AgCu in P2₁/m, uniaxial strain ∥ [001]: +1.5%; MACE-MPA-0 (machine-learned potential); atomic volume: 15.2 Å³/atom
Na₅AgAs₂ in R-3m; PBEsol; elastic constant C13: 9.25 GPa; elastic constant C33: 63.80 GPa; elastic constant C44: 6.01 GPa; Poisson's ratio (Voigt–Reuss–Hill average): 0.326; aggregate compressional wave velocity V_P: 3.563 km s⁻¹; transverse wave speed c_T in a polycrystalline solid: 1.812 km s⁻¹
In4AlNSb4 in R3m; PET-OMAD-S (machine-learned potential); bulk modulus: 47 GPa
A15 V3Pd in Pm-3n, +1.12% shear strain between [001] and [110]; HSE06; computed energy gap: 0.00 eV; vs experimental value: unstrained V3Pd (A15, Pm-3n): band gap 0 eV (a metal, no gap)
chalcopyrite MgGeAs₂, at a pressure of 0.5 GPa; LDA; computed energy gap: 0.66 eV
Mg₂GaN in R-3m; LDA+SOC; density of states within about 0.2 eV of the Fermi energy: 0.267 states/eV per atom; mean Fermi velocity ⟨v_F⟩: 5.858 10⁵ m/s
MgHg₃TeSe₃ in Cm; PBEsol; Hg-site bond length averaged over the 4 nearest neighbours: 2.701 Å
SiSn in I-4, +0.8% biaxial strain in the (001) plane; HSE06; computed energy gap: 1.04 eV
YCo₃Ni₂ in P6/mmm, parallel magnetic moments; LDA; density of states within about 0.2 eV of the Fermi energy: 1.255 states/eV per atom; spin polarization P close to the Fermi level: -63.51 %; largest local magnetic moment (spin contribution): 1.451 μB
Ca₂LaAg₂Ga₇ in R-3m; SevenNet-0 (machine-learned potential); E_form: -0.43 eV per atom
Zr₂PtNiSi₄ in Pm, (100) in-plane biaxial strain of +3%, no out-of-plane cell relaxation; PET-OMat-S (machine-learned potential); strain energy: 24.43 meV/atom; avg. in-plane stress (+ = tension): 7.527 GPa
ordered In₀.₅Al₀.₅Ag₃ in P4/mmm; GAM; E_form: 0.01 eV per atom
ordered Cd₀.₂₅Hg₀.₇₅Te in I-42m, -1% isotropic strain within the (100) plane; PBEsol; strain energy: 0.802 meV/atom; avg. in-plane stress (+ = tension): -0.388 GPa
B2 CuTi in Pm-3m; LDA; E_form: -0.03 eV per atom; vs experimental value: CuTi (P4/nmm): formation enthalpy -22.2 kJ/mol (powder, calorimetry)
Cd₆Co in R-3; PBEsol+SOC; density of states within about 0.2 eV of the Fermi energy: 0.574 states/eV per atom; largest local magnetic moment (spin contribution): 0.816 μB; largest magnitude of the atomic orbital moment μ_L: 0.121 μB
AlSiSb in P3m1, (11-20) in-plane biaxial strain of +3%, no out-of-plane cell relaxation; r2SCAN; mean nearest-neighbor separation: 2.594 Å; shortest Si nearest-neighbour distance: 2.529 Å; distance from silicon to the furthest atom in its first coordination sphere: 2.668 Å
MoAl₂ in P6₄22; HSE06; E_form: -0.16 eV per atom
ordered Rb₀.₅K₀.₅C in P-1; PET-OMAD-S (machine-learned potential); transverse wave speed c_T in a polycrystalline solid: 1.768 km s⁻¹; Debye characteristic temperature from elastic data: 196.5 K
VCd3 in Pm-3m, -1% uniaxial strain along [110]; AM05 (remark: not the ground state); net magnetic moment μ: 0.62 μB per atom
LaGa in Pm-3m; r2SCAN; density of states within about 0.2 eV of the Fermi energy: 0.474 states/eV per atom; mean Fermi velocity ⟨v_F⟩: 4.459 10⁵ m/s
HfZrMoS₆ in P-31c; rev-vdW-DF2 (remark: doubtful: the cells may be in different spin or electronic states, so their differences needn't come from the stated change); atomic volume: 20.4 Å³/atom
ordered CdS₀.₇₅Te₀.₂₅ in C2/m; PET-OMat-S (machine-learned potential); bulk modulus: 56 GPa
Hf₂WSe₃Te₃ in P3m1; rev-vdW-DF2; atomic volume: 25.5 Å³/atom
Sc₄Sb₃Se in Cmmm; PBEsol; Debye characteristic temperature from elastic data: 321.1 K
Cu2TiTe3 in P21/m, on the lattice of Cu2ZrTe3; r2SCAN; computed energy gap: 0.17 eV
C₂₄H₁₅F₆O₈AsS₈ in P-1; HSE06+D3; computed energy gap: 0.34 eV
CoNi₃Al₂ in Pmmm, ↑↑↓ spin order; MS0 (remark: doubtful); energy relative to the state initialized with parallel spins: -2.805 meV per Co atom
Hf2TaPtS8 in P3m1; r2SCAN (remark: doubtful: it includes the strain energy of another functional's geometry); E_form: -1.31 eV per atom
Cs3Au2I in P4/mmm; r2SCAN; Debye characteristic temperature from elastic data: 109.2 K
ScSbY₂O₆ in R3; r2SCAN; atomic volume: 13.7 Å³/atom
BP in P6₃/mmc, (0001) in-plane biaxial strain of +1.5%, no out-of-plane cell relaxation; r2SCAN; m_e*: 0.47 m_0; vs experimental value: unstrained BP (zincblende, F-43m): electron mass 0.67 m_e (300 K)
HfPd₂In in P4/mmm, uniaxial strain ∥ [100]: +0.75%; PBEsol; density of states within about 0.2 eV of the Fermi energy: 0.509 states/eV per atom; mean Fermi velocity ⟨v_F⟩: 4.076 10⁵ m/s; strain energy: 0.283 meV/atom; uniaxial stress (tension positive): 0.593 GPa